chalcopyrite ZnSnAs2 was studied in PBE0, where its volume equals 25.4 Å³ per atom. In the lab, ZnSnAs2 (I-42d) shows a volume of 25.04 Å³/atom (diffraction).

Ag1 Cs2 S4 V1 (Fddd) was studied in r2SCAN, where its volume equals 31.6 Å³ per atom. In the lab, Ag1 Cs2 S4 V1 (Fddd) shows a volume of 30.87 Å³/atom (diffraction).

Within rVV10, C40 TaSi2 (P6422) is found to have a volume of 14.8 Å³ per atom. As measured, TaSi2 (P6422) has a volume of 14.47 Å³/atom (diffraction).

Within optB88-vdW, tetragonal BaMoO4 is found to have a volume of 16.8 Å³ per atom. In the lab, it shows a volume of 16.67 Å³/atom (298 K, diffraction).